Calculated properties

Formula & Space group & Case & expt. & Theory & Remark & Result \\
\hline
NaCuO$_{2}$ & Pnma & temperature: 300 & - & Boltzmann equation in r2SCAN+U & - & Tr(κ$_{ph}$)/3 at 300 K from the phonon Boltzmann equation at the r2SCAN+U level 13.70 W/mK; lattice thermal conductivity along the least conductive direction at 300 K (r2SCAN+U) 3.64 W/mK; maximum-to-minimum directional phonon thermal conductivity ratio at 300 K from r²SCAN+U 9.1; mean phonon Γ/ω (r2SCAN+U, 300 K) 2.0 %; κ$_{C}$/(κ$_{P}$ + κ$_{C}$) at T = 300 K (r2SCAN+U phonon BTE) 2.67 % \\
NaFePtO$_{4}$ & P2/m & temperature: 300 & - & Boltzmann equation in r2SCAN+U & without scattering by spins & Tr(κ$_{ph}$)/3 at 300 K from the phonon Boltzmann equation at the r2SCAN+U level 12.17 W/mK; lattice thermal conductivity along the least conductive direction at 300 K (r2SCAN+U) 2.35 W/mK; maximum-to-minimum directional phonon thermal conductivity ratio at 300 K from r²SCAN+U 9.9 \\
BaCu$_{2}$O$_{4}$ & Pnma & temperature: 300 & - & Boltzmann equation in r2SCAN+U & - & Tr(κ$_{ph}$)/3 at 300 K from the phonon Boltzmann equation at the r2SCAN+U level 8.51 W/mK; lattice thermal conductivity along the least conductive direction at 300 K (r2SCAN+U) 1.94 W/mK; maximum-to-minimum directional phonon thermal conductivity ratio at 300 K from r²SCAN+U 10.7; mean phonon Γ/ω (r2SCAN+U, 300 K) 1.9 %; κ$_{C}$/(κ$_{P}$ + κ$_{C}$) at T = 300 K (r2SCAN+U phonon BTE) 7.47 % \\
2H-CuScO$_{2}$ & P6$_{3}$/mmc & temperature: 300 & - & Boltzmann equation in r2SCAN+U & - & Tr(κ$_{ph}$)/3 at 300 K from the phonon Boltzmann equation at the r2SCAN+U level 27.23 W/mK; lattice thermal conductivity along the least conductive direction at 300 K (r2SCAN+U) 22.1 W/mK; mean phonon Γ/ω at 300 K (r2SCAN+U BTE) 1.28 %; κ$_{C}$/(κ$_{P}$ + κ$_{C}$) at T = 300 K (r2SCAN+U phonon BTE) 0.83 % \\
SrMgMo3O8 & P63mc & temperature: 300 & - & Boltzmann equation in r2SCAN+U & - & Tr(κ$_{ph}$)/3 at 300 K from the phonon Boltzmann equation at the r2SCAN+U level 8.74 W/mK; lattice thermal conductivity along the least conductive direction at 300 K (r2SCAN+U) 3.51 W/mK; maximum-to-minimum directional phonon thermal conductivity ratio at 300 K from r²SCAN+U 3.2; mean phonon Γ/ω (r2SCAN+U, 300 K) 1.7 %; κ$_{C}$/(κ$_{P}$ + κ$_{C}$) at T = 300 K (r2SCAN+U phonon BTE) 4.00 % \\
FeAl(BO3)2 & R-3 & temperature: 300, grain: 20 & - & Boltzmann equation in r2SCAN+U & without scattering by spins & Tr(κ$_{ph}$)/3 at 300 K from the phonon Boltzmann equation at the r2SCAN+U level 21.06 W/mK; lowest directional κ$_{L}$ at 300 K (r2SCAN+U, phonon BTE) 19.00 W/mK; lattice thermal conductivity anisotropy κ$_{max}$/κ$_{min}$ at 300 K (r2SCAN+U, BTE) 1.16; r2SCAN+U direction-averaged lattice thermal conductivity κ$_{L}$ for 20 nm grains at 300 K 7.8 W/mK \\
TiV$_{2}$O$_{7}$ & Pna2$_{1}$ & temperature: 300 & - & Boltzmann equation in r2SCAN+U & - & Tr(κ$_{ph}$)/3 at 300 K from the phonon Boltzmann equation at the r2SCAN+U level 1.75 W/mK; lowest directional κ$_{L}$ at 300 K (r2SCAN+U, phonon BTE) 1.58 W/mK; lattice thermal conductivity anisotropy κ$_{max}$/κ$_{min}$ at 300 K (r2SCAN+U, BTE) 1.18; mean phonon Γ/ω (r2SCAN+U, 300 K) 3.4 %; relative coherence contribution to the lattice thermal conductivity at 300 K (r2SCAN+U) 36 % \\
MnSn(BO3)2 & R-3 & temperature: 300 & - & Boltzmann equation in r2SCAN+U & without scattering by spins & Tr(κ$_{ph}$)/3 at 300 K from the phonon Boltzmann equation at the r2SCAN+U level 11.03 W/mK; lattice thermal conductivity along the least conductive direction at 300 K (r2SCAN+U) 8.10 W/mK; lattice thermal conductivity anisotropy κ$_{max}$/κ$_{min}$ at 300 K (r2SCAN+U, BTE) 1.54 \\
delafossite AgCoO2 & R-3m & temperature: 300 & - & Boltzmann equation in r2SCAN+U & - & Tr(κ$_{ph}$)/3 at 300 K from the phonon Boltzmann equation at the r2SCAN+U level 79.08 W/mK; lattice thermal conductivity along the least conductive direction at 300 K (r2SCAN+U) 42.09 W/mK; maximum-to-minimum directional phonon thermal conductivity ratio at 300 K from r²SCAN+U 2.3; mean phonon Γ/ω (r2SCAN+U, 300 K) 0.4 %; κ$_{C}$/(κ$_{P}$ + κ$_{C}$) at T = 300 K (r2SCAN+U phonon BTE) 0.00 % \\
LiCuO$_{2}$ & I4/m & temperature: 300 & - & Boltzmann equation in r2SCAN+U & - & Tr(κ$_{ph}$)/3 at 300 K from the phonon Boltzmann equation at the r2SCAN+U level 30.95 W/mK; lattice thermal conductivity along the least conductive direction at 300 K (r2SCAN+U) 4.53 W/mK; maximum-to-minimum directional phonon thermal conductivity ratio at 300 K from r²SCAN+U 18.5; mean phonon Γ/ω (r2SCAN+U, 300 K) 1.7 %; κ$_{C}$/(κ$_{P}$ + κ$_{C}$) at T = 300 K (r2SCAN+U phonon BTE) 1.07 % \\
CrHfSbO$_{6}$ & P$\bar{3}$1c & temperature: 300 & - & Boltzmann equation in r2SCAN+U & without scattering by spins & Tr(κ$_{ph}$)/3 at 300 K from the phonon Boltzmann equation at the r2SCAN+U level 20.35 W/mK; lattice thermal conductivity along the least conductive direction at 300 K (r2SCAN+U) 20.3 W/mK; lattice thermal conductivity anisotropy κ$_{max}$/κ$_{min}$ at 300 K (r2SCAN+U, BTE) 1.01 \\
WO$_{3}$ & P6 & temperature: 300 & - & Boltzmann equation in r2SCAN+U & - & Tr(κ$_{ph}$)/3 at 300 K from the phonon Boltzmann equation at the r2SCAN+U level 5.00 W/mK; lattice thermal conductivity along the least conductive direction at 300 K (r2SCAN+U) 2.79 W/mK; maximum-to-minimum directional phonon thermal conductivity ratio at 300 K from r²SCAN+U 3.4; mean phonon Γ/ω (r2SCAN+U, 300 K) 1.9 %; κ$_{C}$/(κ$_{P}$ + κ$_{C}$) at T = 300 K (r2SCAN+U phonon BTE) 16.41 % \\
AlTi(BO$_{3}$)$_{2}$ & R$\bar{3}$ & temperature: 300 & - & Boltzmann equation in r2SCAN+U & without scattering by spins & Tr(κ$_{ph}$)/3 at 300 K from the phonon Boltzmann equation at the r2SCAN+U level 27.21 W/mK; lowest directional κ$_{L}$ at 300 K (r2SCAN+U, phonon BTE) 24.19 W/mK; lattice thermal conductivity anisotropy κ$_{max}$/κ$_{min}$ at 300 K (r2SCAN+U, BTE) 1.23 \\
CuBO$_{2}$ & I$\bar{4}$2d & temperature: 300 & - & Boltzmann equation in r2SCAN+U & - & Tr(κ$_{ph}$)/3 at 300 K from the phonon Boltzmann equation at the r2SCAN+U level 10.20 W/mK; lattice thermal conductivity along the least conductive direction at 300 K (r2SCAN+U) 9.90 W/mK; lattice thermal conductivity anisotropy κ$_{max}$/κ$_{min}$ at 300 K (r2SCAN+U, BTE) 1.09; mean phonon Γ/ω at 300 K (r2SCAN+U BTE) 2.66 %; κ$_{C}$/(κ$_{P}$ + κ$_{C}$) at T = 300 K (r2SCAN+U phonon BTE) 5.09 % \\
O3-NaCoO2 & R-3m & temperature: 300 & thermal conductivity = 37 W/(m K) (in the basal plane, 300 K) & Boltzmann equation in r2SCAN+U & - & Tr(κ$_{ph}$)/3 at 300 K from the phonon Boltzmann equation at the r2SCAN+U level 40.71 W/mK; lattice thermal conductivity along the least conductive direction at 300 K (r2SCAN+U) 16.1 W/mK; maximum-to-minimum directional phonon thermal conductivity ratio at 300 K from r²SCAN+U 3.3; mean phonon Γ/ω (r2SCAN+U, 300 K) 0.8 %; κ$_{C}$/(κ$_{P}$ + κ$_{C}$) at T = 300 K (r2SCAN+U phonon BTE) 0.45 % \\
PtTiO$_{4}$ & Cmmm & temperature: 300 & - & Boltzmann equation in r2SCAN+U & - & Tr(κ$_{ph}$)/3 at 300 K from the phonon Boltzmann equation at the r2SCAN+U level 28.50 W/mK; lowest directional κ$_{L}$ at 300 K (r2SCAN+U, phonon BTE) 18.33 W/mK; lattice thermal conductivity anisotropy κ$_{max}$/κ$_{min}$ at 300 K (r2SCAN+U, BTE) 2.63; mean phonon Γ/ω at 300 K (r2SCAN+U BTE) 1.93 %; κ$_{C}$/(κ$_{P}$ + κ$_{C}$) at T = 300 K (r2SCAN+U phonon BTE) 1.35 % \\